crystal & space group & system & functional & remark & result & experimental value \\
\hline
Eu2CoS2Te2O14 & P-1, no. 2 & - & HISS & doubtful & calculated max. energy gap near E_F 3.510 eV & - \\
barium nickelate & P6_3mc, no. 186 & - & hybrid DFT (HSE06) & - & calculated max. energy gap near E_F 3.221 eV; calculated E_gap (HOMO-LUMO) 3.221 eV & - \\
Mg2Pb5S7 & C2/m, no. 12 & neutral sulfur monovacancy (site 3 of 4), supercell size: 42 atoms & hybrid DFT (HSE06) & - & calculated max. energy gap near E_F 0.515 eV; calculated E_gap (HOMO-LUMO) 0.515 eV & - \\
Zn2Si3O8 & C2/m, no. 12 & neutral oxygen monovacancy (next to 1 Si), supercell size: 39 atoms & DD-r²SCANH & - & calculated max. energy gap near E_F 5.643 eV; calculated E_gap (HOMO-LUMO) 5.643 eV & - \\
ZnSnSb2 & I-42d & - & hybrid DFT (HSE06) & doubtful: the result may owe much to the strain of another method's geometry & calculated max. energy gap near E_F 0.383 eV; calculated E_gap (HOMO-LUMO) 0.383 eV & band gap 0.4 eV (chalcopyrite) \\
wolframite-type gallium tantalate & P2/c, no. 13 & gallium-site iridium, Ir doping level: 12.5% & optB88-vdW & - & calculated max. energy gap near E_F 1.802 eV; calculated E_gap (HOMO-LUMO) 1.802 eV & undoped GaTaO4 (P2/c): band gap 4.61 eV (powder, diffuse reflectance) \\
SnSiGe2 & Pmm2 & neutral Sn-on-Si antisite (site 3 of 3), 32-atom cell & hybrid DFT (HSE06) & - & calculated max. energy gap near E_F 0.407 eV; calculated E_gap (HOMO-LUMO) 0.407 eV & - \\
ordered In0.2Ga0.2Al0.6Sb & Imm2, no. 44 & - & hybrid DFT (HSE06) & - & calculated max. energy gap near E_F 1.256 eV; calculated E_gap (HOMO-LUMO) 1.256 eV & - \\
ordered HfS1.5Te0.5 & - & neutral tellurium-on-sulfur antisite (site 3 of 3) in a sheet, supercell size: 36 atoms & HISS & - & calculated max. energy gap near E_F 0.768 eV; calculated E_gap (HOMO-LUMO) 0.768 eV & - \\
WSSe & Pmma, no. 51 & neutral interstitial selenium, supercell size: 24 atoms & HSE06+D3(BJ) & doubtful: the cells may differ in a second way, such as a distortion that only some of them made, so their differences needn't come from the stated change & calculated max. energy gap near E_F 1.179 eV; calculated E_gap (HOMO-LUMO) 1.179 eV & WSSe (P3m1): optical gap 1.89 eV (film, 1 layer, 4 K, reflectance contrast and photoluminescence) \\
Pb5STe4 & C2/m & neutral Cu interstitial, 30-atom cell & LAK & - & calculated max. energy gap near E_F 1.084 eV; calculated E_gap (HOMO-LUMO) 0.000 eV & - \\
Li2O & Pnma & - & r²SCAN+D3(BJ) & - & calculated max. energy gap near E_F 6.802 eV; calculated E_gap (HOMO-LUMO) 6.802 eV & Li2O (Fm-3m): band gap 8.0 eV (single crystal) \\
WMo2Se2Te4 & P3m1, no. 156 & tellurium-site sulfur (site 2 of 4), 1 in every 28 substituted & DFT (r2SCAN) & - & calculated max. energy gap near E_F 0.676 eV; calculated E_gap (HOMO-LUMO) 0.676 eV & - \\
2H-SnS2 & P-3m1 & - & DD-r²SCANH & - & calculated max. energy gap near E_F 2.605 eV; calculated E_gap (HOMO-LUMO) 2.605 eV & band gap 2.2 eV (2H, indirect) \\
Cd2Zn3S2Te3 & Cm & In substituting for Cd (next to 4 Te), 1 in 6 & DFT (r2SCAN) & doubtful: the moment doesn't fit the electron count, so bands are partly filled on this k-mesh & calculated max. energy gap near E_F 0.469 eV; calculated E_gap (HOMO-LUMO) 0.000 eV & - \\
cadmium indate & I4_1/amd, no. 141 & cadmium-site bismuth, 1 in every 4 substituted & DFT (r2SCAN) & - & calculated max. energy gap near E_F 1.391 eV; calculated E_gap (HOMO-LUMO) 0.000 eV & - \\